Simulation summary

[DFT (r2SCAN)] Pd3Ir (space group Pm-3m): bulk modulus = 232 GPa
[PET-OMat-S (machine-learned potential)] PtNi3Al4 (space group Pm): bulk modulus = 154 GPa
[PET-OMat-S (machine-learned potential)] Li₆CoSb₂ (space group P-62m, No. 189): bulk modulus = 32 GPa
[DFT (PBE)] GaP (space group R-3m): bulk modulus = 69 GPa [lab value: GaP (zincblende, F-43m): bulk modulus = 88.7 GPa]
[PET-OMat-S (machine-learned potential)] PtNiGeSi (space group Pm): bulk modulus = 151 GPa
[GFN1-xTB (tight binding)] B₅NP₄ (space group Cm, No. 8): bulk modulus = 183 GPa
[MACE-MPA-0 (machine-learned potential)] HfN (space group P6₃/mmc, No. 194): bulk modulus = 271 GPa [lab value: HfN (rock salt, Fm-3m): bulk modulus = 306 GPa (from single-crystal elastic constants)]
[SevenNet-l3i5 (machine-learned potential)] TiMo2NbCo8 (space group P3m1): bulk modulus = 233 GPa
[DFT (PBEsol)] Ag: bulk modulus = 119 GPa [lab value: bulk modulus = 101 GPa]
[PET-MAD-S 1.6 (machine-learned potential)] Al₂PAs (space group R3m, No. 160): bulk modulus = 73 GPa
[PET-MAD-S 1.6 (machine-learned potential)] CuZn2ScS4 (space group I-42m): bulk modulus = 74 GPa
[MACE-MPA-0 (machine-learned potential)] Ni₂CoPtAl₄ (space group P4/mmm, No. 123): bulk modulus = 184 GPa